In6GaP3As4 [R3m, rhombohedral], Te-for-As substitution (site 4 of 4), site fraction 1/16 / SOGGA / calculated occupied-unoccupied gap: 0.000 eV
CsAsF4 [C2, monoclinic] / WC / electron effective mass m*: 1.69 m_0
MgPbSSe [P-6m2, hexagonal], (11-20) surface, 6.0 Å thick film / PET-OMat-S (machine-learned potential) / γ_surf: 0.5 J m-2
La2ScRh4P3 [P-4m2], neutral Sc-on-Rh antisite (site 1 of 3), 30-atom cell, from the pure elements / PET-OMat-S (machine-learned potential) / defect formation energy: 0.1 eV
ordered Mg0.5Hg0.5Se [Cm, monoclinic], (010) surface, 10.7 Å thick film / HSE / ionization potential (IP): 6.3 eV
tetragonal SrHfO3, Rb-for-Sr substitution, site fraction 1/8 / GGA-PBEsol / substitution energy: 4.7 eV
Sc2Sb, (101) film, thickness ~7 Å, Y replacing the outermost Sc atoms / GGA-PBEsol / average DOS within approximately ±0.2 eV of the Fermi level: 1.727 states/eV per atom
Ta2WN3 [P3, trigonal], Sb-for-W substitution, site fraction 1/6 / GGA-PBEsol / average DOS within approximately ±0.4 eV of the Fermi level: 0.303 states/eV per atom
CuBC4N4 [P-43m], Se substituting for Cu, 1 in 4 / GGA-PBEsol / cell spin magnetic moment: 1 μ_B / largest local magnetic moment (spin contribution): 0.277 μ_B
Au2Cu13 [P-1, triclinic] / GGA-PBEsol / min. optical phonon freq. at Γ (imag. as negative): 80.74 cm-1
hexagonal Gd2O2S, (10-11) surface, 5.9 Å thick film / HSE / net magnetization: 2.8 μB/atom
kesterite-type Cu2ZnGeS4, Pd-for-Zn substitution, site fraction 1/5 / GGA-PBEsol / calculated largest energy gap near the Fermi level: 0.350 eV / calculated occupied-unoccupied gap: 0.000 eV; vs experimental value: undoped Cu2ZnGeS4 (I-4): band gap = 2.07 eV (300 K, optical transmission)
Ag9In5 [P3m1, trigonal], Al-for-In substitution (site 2 of 5), 6.67% Al substitution / r²SCAN / average DOS within approximately ±0.4 eV of the Fermi level: 0.314 states/eV per atom
Al5PSb4 [R3m], (11-20) surface, 6.4 Å film / GGA-PBEsol / ionization potential (IP): 5.1 eV
HfNbMnCo [F-43m, cubic], (110) surface, 8.7 Å thick film / r²SCAN / γ_surf: 2.2 J m-2
Ti5S4 [I4/m, tetragonal], (110) surface, 13.2 Å thick film / HSE / E_vac − EF: 3.5 eV
NbVO5 [P21/m, monoclinic], (010) surface, 5.5 Å thick film / HISS / ionization potential (IP): 9.0 eV
ZrNbSe2Te2 [P2/m], Bi substituting for Te, 1 in 8 / r2SCAN+D3(BJ) / cell length a: 6.439 Å / unit-cell parameter b: 3.682 Å / c-axis lattice parameter: 6.611 Å / average nearest-neighbor distance at the 3-coordinate dopant site: 2.971 Å / volume change per atom: -0.382 %
MnRuNiGa [F-43m, cubic], (110) surface, 6.2 Å thick film / HSE / average DOS within approximately ±0.2 eV of the Fermi level: 0.329 states/eV per atom / spin polarization P close to the Fermi level: 9.50 % / largest local magnetic moment (spin contribution): 4.268 μ_B
Sc2PdSi2 [P4/mbm, tetragonal] / PET-OMAD-S (machine-learned potential) / bulk modulus K: 114 GPa
PdZn5 [Amm2, orthorhombic], (110) surface, 7.0 Å thick film / HSE / average DOS within approximately ±0.2 eV of the Fermi level: 0.277 states/eV per atom
Rb2NaNbOF5 [I4mm, tetragonal], S-for-F substitution (4-fold site), site fraction 1/20 / r²SCAN (remark: doubtful: the average over energy may be far from the value at the Fermi level itself, and can even change the other way) / average DOS within approximately ±0.4 eV of the Fermi level: 0.275 states/eV per atom
Ti3Pd3Ge2Si [P-62m, hexagonal] / TM / average DOS within approximately ±0.2 eV of the Fermi level: 0.472 states/eV per atom
Hf2PdGe2 [P4/mbm, tetragonal], Al-for-Ge substitution, site fraction 1/12 / WC / average DOS within approximately ±0.4 eV of the Fermi level: 0.412 states/eV per atom
ordered YGa0.75Al0.25 [Pmm2, orthorhombic] / r²SCAN / average DOS within approximately ±0.4 eV of the Fermi level: 0.709 states/eV per atom
A15 Cr3Ge / LDA / average DOS within approximately ±0.4 eV of the Fermi level: 0.731 states/eV per atom
MnRh2TeO8 [P2/m] / HSE / average DOS within approximately ±0.4 eV of the Fermi level: 0.052 states/eV per atom / spin polarization P close to the Fermi level: 10.29 % / largest local magnetic moment (spin contribution): 2.829 μ_B
Pd2Ni12Ge7 [P-6, hexagonal], neutral Pd monovacancy (site 1 of 2), 42-atom simulation cell, with respect to the elemental phases / vdW-DF3-opt2 (remark: doubtful: it includes the strain energy of another functional's geometry) / defect formation energy: 1.1 eV
Au5Ag6Sn [Immm, orthorhombic] / PET-MAD-S 1.6 (machine-learned potential) / min. optical phonon freq. at Γ (imag. as negative): 51.62 cm-1
Mn2Fe2Co3 [I4/mmm, tetragonal] / PET-OMat-S (machine-learned potential) / bulk modulus K: 171 GPa
La3IrSn3Ge2 [P-62m, hexagonal], (10-10) surface, 19.8 Å thick film / GGA-PBEsol (remark: doubtful: the cells may differ in a second way, such as a distortion that only some of them made, so their differences needn't come from the stated change) / average DOS within approximately ±0.2 eV of the Fermi level: 0.477 states/eV per atom
ordered BaSe1.5S0.5 [P1, triclinic] / GGA-PBEsol / aggregate compressional wave velocity VP: 3.332 km s⁻¹ / polycrystalline shear wave velocity: 1.634 km s⁻¹ / θD from the mean sound velocity: 173.8 K